- Sr₂ZrNbO₆ (space group P4/mmm), on the lattice of Sr2ZrVO6: PBE calculated band gap 0.0 eV
- ThGa₂ (space group I4₁/amd): r²SCAN lowest optical phonon frequency at Γ (imaginary shown as negative) 55.49 cm⁻¹
- Cu4ScGa3O8 (space group P-3m1): SevenNet-l3i5 (machine-learned potential) enthalpy of formation -1.6 eV atom⁻¹
- ZrTaSi₂ (space group Pmmm): PET-OMAD-S (machine-learned potential) V/N 16 Å^3/atom
- Si₅Ge₂Sn₃ (space group Cm), +3% biaxial strain in the (001) plane, other dimensions held: PBEsol (remark: doubtful: the k-mesh, or the interpolation on it, may be too coarse) electronic density of states near the Fermi level (within about 0.2 eV) 0.076 states/eV per atom
- akimotoite (MgSiO3) (space group R-3), -3% biaxial strain in the (0001) plane: HSE06 calculated band gap 8.2 eV [measured: unstrained MgSiO3 (enstatite, Pbca): band gap 8.8 eV (300 K, normal-incidence specular reflectance)]
- Ti6Co3Al7 (space group Pmm2), +2.4% shear strain between [100] and [010]: PBE electronic density of states near the Fermi level (within about 0.4 eV) 0.916 states/eV per atom, degree of spin polarisation around EF 1.44 %, maximum spin magnetic moment on a single atom 0.331 μB, E(ε) − E(0) 2.694 meV/atom, σ_shear 2.431 GPa
- BaZnOS (space group Cmcm), +1.2% biaxial strain in the (100) plane: PBEsol V/N 19 Å^3/atom [measured: unstrained BaZnOS (Cmcm): volume 19.47 Å³/atom (240 K, diffraction)]
- NaLuS₂ (space group R3̄m): PBEsol hole effective mass (harmonic mean over directions) 0.477 m₀
- SnPbTe₂ (space group R3̄m): HSE03 calculated band gap 0.5 eV
- orthorhombic NiGe (space group Pnma): AM05 electronic density of states near the Fermi level (within about 0.2 eV) 0.300 states/eV per atom
- Ag2Ta4O11 (space group R-3c): PBEsol hole effective mass (harmonic mean over directions) 1.918 m₀